With DFT (PBEsol), we obtain for Sc2NbMo3 in R-3m (remark: without LO-TO splitting) a highest zone-center phonon of 307 cm⁻¹.
Calculations on MgCdBe2Se4 in P3m1 with r2SCAN meta-GGA yield a volume of 22.1 Å³ per atom.
Calculations on CrMnO$_6$Ti in P312 with SCAN (remark: not the ground state) yield a density of states within about 0.2 eV of the Fermi level of 0.346 states/eV per atom, a spin polarisation near the Fermi level of 100 % and a largest spin moment on one atom of 2.680 μB.
Calculations on Hg6SSe2Te3 in Pmm2 (on the lattice of Cd6SSe2Te3) with HSE06 hybrid DFT yield a calculated band gap of 0.00 eV.
Calculations on AgCa$_2$Ni$_4$Sn$_3$ in P$\bar{4}$m2 with HSE06 hybrid DFT yield a volume of 19.4 Å³ per atom.
Calculations on AlCeMg$_3$Ni in Cmcm with MACE-MPA-0 (machine-learned potential) yield a volume of 21.3 Å³ per atom.
With r2SCAN meta-GGA, we obtain for TiMo2Si3Ge3 in C2 a density of states within about 0.2 eV of the Fermi level of 0.346 states/eV per atom.
With DFT (PBEsol), we obtain for BeGeLi$_2$Se$_4$ in Ama2 a formation energy of -0.64 eV per atom.
With MACE-MPA-0 (machine-learned potential), we obtain for B-Ta2O5 in C2/c (+1.5% uniaxial strain along [100]) a volume of 12.4 Å³ per atom. As measured, unstrained Ta2O5 (Pmmm) has a volume of 12.73 Å³/atom (diffraction).
Calculations on CuInSeS in Cc with r2SCAN+SOC yield a calculated band gap of 0.24 eV. When CuInSeS (I-42d) is measured, the band gap is 1.25 eV (powder, diffuse reflectance).
Calculations on Cd2WVN4 in P-6m2 (on the lattice of Cd2WMoN4) with MS-B86bl yield a density of states within about 0.2 eV of the Fermi level of 0.242 states/eV per atom, a spin polarisation near the Fermi level of -19.91 % and a largest spin moment on one atom of 0.961 μB.
Calculations on Al$_7$Cu$_6$Pt in P2/m with r2SCAN+rVV10 yield a calculated band gap of 0.00 eV.
Calculations on AsPdSr in P$\bar{6}$m2 with DFT (PBEsol) (remark: without LO-TO splitting) yield a highest zone-center phonon of 223 cm⁻¹.
With OFR2, we obtain for FeB4 in Pnnm (+3% uniaxial strain along [010]) a density of states within about 0.2 eV of the Fermi level of 0.337 states/eV per atom, an energy relative to the unstrained cell of 12.61 meV/atom and a uniaxial stress, positive in tension of 18.82 GPa.
Calculations on Nb5Cu2 in I4/mmm with r2SCAN meta-GGA yield a density of states within about 0.2 eV of the Fermi level of 0.916 states/eV per atom, an elastic constant C11 of 218.3 GPa, an elastic constant C12 of 161.8 GPa, an elastic constant C13 of 128.3 GPa and an elastic constant C33 of 273.7 GPa.
With CHGNet 0.3.0 (machine-learned potential), we obtain for Cu$_2$GdO$_8$Y$_3$ in Amm2 (ε_[010] = -1%, uniaxial) an energy relative to the unstrained cell of 1.034 meV/atom and a uniaxial stress, positive in tension of -2.620 GPa.
Calculations on Cu$_4$Ni$_3$Rh in I4/mmm (at 5 GPa) with r2SCAN meta-GGA yield a magnetic moment of 0.26 μB per atom.
With PET-OMat-S (machine-learned potential), we obtain for Zr2Ti2Si3 in C2/m (remark: without LO-TO splitting) a highest zone-center phonon of 373 cm⁻¹.
Calculations on In$_8$IrLa$_2$ in P4/mmm (ε_[110] = +2%, uniaxial) with DFT (PBEsol) yield a volume of 24.7 Å³ per atom. Measurements on unstrained In8IrLa2 (P4/mmm) find a volume of 24.79 Å³/atom (293 K, diffraction).
Calculations on NiPt$_2$Si$_3$ in R3m (-2% (11$\bar{2}$0) biaxial strain) with SOGGA yield a density of states within about 0.2 eV of the Fermi level of 0.413 states/eV per atom.
With evGW0@PBEsol, we obtain for monoclinic Ba$_2$BiO$_6$Ta (ε_[001] = +0.75%, uniaxial) an onset of strong absorption (10 per μm) of 4.290 eV, a reflectance at 589 nm of 14.83 %, a refractive index at 589 nm of 2.252, an extinction coefficient at 589 nm of 0.000, a refractive index at 193 nm of 2.698 and an extinction coefficient at 193 nm of 1.449.
Calculations on C$_2$H$_6$Zn in P2$_1$/c with HSE06+D3(BJ) yield a calculated band gap of 5.47 eV.
With PET-MAD-S 1.6 (machine-learned potential), we obtain for As$_2$In$_7$N$_3$Sb$_2$ in P1 (at 1 GPa) a volume of 22.9 Å³ per atom.
Calculations on CuOSc$_3$ in Cmcm (ε_[100] = +2%, uniaxial) with r2SCAN meta-GGA yield a volume of 16.3 Å³ per atom.